DFT results

Compound	Space group	System	Theory	Remark	Result	experiment
GeSi11	Cm, no. 8	-	PBEsol	-	a-axis lattice constant 14.34 Å; unit-cell parameter b 3.848 Å; c-axis lattice parameter 9.202 Å	-
Ir5Sn7	I4mm, no. 107	Sb-for-Sn substitution (Sb_Sn) (site 2 of 3), 4.76% Sb	PBE	-	a-axis lattice constant 8.669 Å; c-axis lattice parameter 6.559 Å; average bond length at the dopant site (10 nearest neighbors) 3.029 Å; lattice volume change on a per-atom basis 0.133 %	-
ZrWS4	-	ultrathin sheet	PBEsol	-	a-axis lattice constant 3.370 Å; unit-cell parameter b 5.866 Å; mean nearest-neighbor separation 2.444 Å; height difference Δz between the highest and lowest atoms 3.092 Å; avg. distance from W to its 6 NNs 2.430 Å	-
face-centered cubic Co	-	Sn substitutional (Sn_Co), 1 in 27	PBE	-	a-axis lattice constant 3.550 Å; average bond length at the dopant site (12 nearest neighbors) 2.601 Å; lattice volume change on a per-atom basis 2.752 %	-
WMoS4	P-6m2	Sb substituting for Mo, 1 in 4	r²SCAN+D3(BJ)	-	a-axis lattice constant 3.240 Å; average bond length at the dopant site (6 nearest neighbors) 2.517 Å; lattice volume change on a per-atom basis 3.450 %	-
Li3N	P6/mmm, no. 191	-	PBEsol	-	a-axis lattice constant 3.608 Å; c-axis lattice parameter 3.846 Å	a = 3.658 Å (hexagonal)
HfSnS2Se2	P3m1	F substituting for S (next to 3 Hf), 1 in 8	r²SCAN+D3(BJ)	-	a-axis lattice constant 3.691 Å; c-axis lattice parameter 12.19 Å; average bond length at the dopant site (3 nearest neighbors) 2.338 Å; lattice volume change on a per-atom basis -1.829 %	-
cuprite (Cu2O)	-	Mn-for-Cu substitution (Mn_Cu), 1 in 16	PBEsol	-	a-axis lattice constant 4.237 Å; average bond length at the dopant site (2 nearest neighbors) 1.873 Å; lattice volume change on a per-atom basis 0.863 %	-
InGaAlP3	Imm2, no. 44	Se-for-P substitution (Se_P) (next to 2 Al and 2 In), 1 in 15	PBE	-	a-axis lattice constant 3.996 Å; unit-cell parameter b 4.018 Å; c-axis lattice parameter 17.13 Å; average bond length at the dopant site (4 nearest neighbors) 2.643 Å; lattice volume change on a per-atom basis 1.511 %	-
TiSiO4	F-43m, no. 216	Al-for-Ti substitution (Al_Ti), 1 in 4	PBEsol	-	a-axis lattice constant 7.859 Å; average bond length at the dopant site (4 nearest neighbors) 1.739 Å; lattice volume change on a per-atom basis -1.623 %	-
C54 TiSi2	Fddd, no. 70	-	PBE	-	a-axis lattice constant 4.806 Å; unit-cell parameter b 8.268 Å; c-axis lattice parameter 8.557 Å	a = 4.8, b = 8.27, c = 8.55 Å (quoted from Rosenkranz and Frommeyer, on the paper's own axes)
K2MoO4	Fd-3m, no. 227	vanadium-for-Mo substitution, 12.5% V	r²SCAN	-	a-axis lattice constant 9.917 Å; average bond length at the dopant site (4 nearest neighbors) 1.721 Å; lattice volume change on a per-atom basis -0.372 %	-
MgHg2Zn3S6	Cm, no. 8	Ga-for-Zn substitution (Ga_Zn) (site 3 of 3), 1 in 6	PBE	-	a-axis lattice constant 21.01 Å; unit-cell parameter b 3.993 Å; c-axis lattice parameter 6.605 Å; average bond length at the dopant site (4 nearest neighbors) 2.352 Å; lattice volume change on a per-atom basis 1.784 %	-
Mg2HfSiAs4	I-4, no. 82	-	PBEsol	-	a-axis lattice constant 5.929 Å; c-axis lattice parameter 11.54 Å	-
PbFCl-type BaFI	-	-	PBE	-	a-axis lattice constant 4.637 Å	a = 4.66 Å (PbFCl type)
Si3C	P3m1	N substituting for C, 1 in 9	PBE	-	a-axis lattice constant 3.421 Å; c-axis lattice parameter 5.878 Å; average bond length at the dopant site (4 nearest neighbors) 2.047 Å; lattice volume change on a per-atom basis 0.270 %	-
GaSb	I-4m2	Sn substituting for Ga, 25% Sn	PBE	-	a-axis lattice constant 5.662 Å; c-axis lattice parameter 3.172 Å; average bond length at the dopant site (6 nearest neighbors) 3.100 Å; lattice volume change on a per-atom basis 5.317 %	-
HCrO2	Pm, no. 6	-	PBEsol	-	a-axis lattice constant 4.732 Å; unit-cell parameter b 2.979 Å; c-axis lattice parameter 5.003 Å	-
Sc2InN3	Immm, no. 71	S-for-N substitution (S_N) (site 1 of 2), under +2.4% of biaxial strain in the (001) plane ({110} on the underlying cubic axes), 1 in 15	PBEsol	-	a-axis lattice constant 3.297 Å; unit-cell parameter b 4.648 Å; c-axis lattice parameter 9.636 Å; average bond length at the dopant site (6 nearest neighbors) 2.499 Å; lattice volume change on a per-atom basis 1.867 %	-
W2NiAl5	P4/mmm	-	PBEsol	-	a-axis lattice constant 3.742 Å; c-axis lattice parameter 8.158 Å	-
PtSe2	-	ultrathin sheet	PBEsol	-	a-axis lattice constant 3.701 Å; height difference Δz between the highest and lowest atoms 2.592 Å	-
Ni	-	(0001)-oriented film, about 12 Å thick	PBEsol	-	a-axis lattice constant 2.444 Å; mean nearest-neighbor separation 2.435 Å; height difference Δz between the highest and lowest atoms 9.985 Å	-
γ-InSe	-	Cd-for-In substitution (Cd_In) (site 1 of 2), 1 in 14	PBE+D3(BJ)	-	a-axis lattice constant 4.059 Å; c-axis lattice parameter 24.48 Å; average bond length at the dopant site (4 nearest neighbors) 2.691 Å; lattice volume change on a per-atom basis -0.606 %	-
InAu2Bi	P-6m2, no. 187	-	r²SCAN	-	a-axis lattice constant 4.453 Å; c-axis lattice parameter 5.620 Å	-
CrMoCN	P3m1, no. 156	-	PBE	doubtful	a-axis lattice constant 2.809 Å; c-axis lattice parameter 5.437 Å; theoretical density 7.777 g/cc; mean nearest-neighbor separation 2.084 Å; shortest interatomic distance 2.048 Å	-
MoO3-II	P2_1/m, no. 11	-	r²SCAN+rVV10	-	a-axis lattice constant 3.906 Å; unit-cell parameter b 3.677 Å; c-axis lattice parameter 7.072 Å	a = 3.954, b = 3.687, c = 7.095 Å (on the paper's own axes)
Ge3Si4	Imm2, no. 44	B-for-Si substitution (B_Si) (site 6 of 8), 1 in 16	PBEsol	-	a-axis lattice constant 3.876 Å; unit-cell parameter b 3.875 Å; c-axis lattice parameter 38.34 Å; average bond length at the dopant site (4 nearest neighbors) 2.082 Å; lattice volume change on a per-atom basis -3.219 %	-
2H-WSe2	P63/mmc	Te substituting for Se, 1 in 16	PBE+D3(BJ)	-	a-axis lattice constant 3.289 Å; c-axis lattice parameter 12.87 Å; average bond length at the dopant site (3 nearest neighbors) 2.700 Å; lattice volume change on a per-atom basis 1.518 %	-
ordered In0.5Al0.5P	Cm, no. 8	Zn-for-In substitution (Zn_In) (site 3 of 3), 16.7% Zn	r²SCAN	-	a-axis lattice constant 13.23 Å; unit-cell parameter b 3.956 Å; c-axis lattice parameter 11.39 Å; average bond length at the dopant site (4 nearest neighbors) 2.404 Å; lattice volume change on a per-atom basis -2.094 %	-
Mn3Ir	P6_3/mmc, no. 194	-	PBE	-	a-axis lattice constant 5.167 Å; c-axis lattice parameter 4.041 Å; theoretical density 12.69 g/cc; mean nearest-neighbor separation 2.461 Å; shortest interatomic distance 2.426 Å	Mn3Ir (L12 (AuCu3 type), Pm-3m): density = 11070 kg/m³
PbB2SiO6	R-3	In substituting for Pb, 1 in 4	PBE	-	a-axis lattice constant 4.733 Å; c-axis lattice parameter 16.35 Å; average bond length at the dopant site (6 nearest neighbors) 2.540 Å; lattice volume change on a per-atom basis -1.306 %	-
Rb2SbCl6	Fm-3m	-	r²SCAN	-	a-axis lattice constant 10.21 Å	a = 10.18 Å (K2PtCl6 type)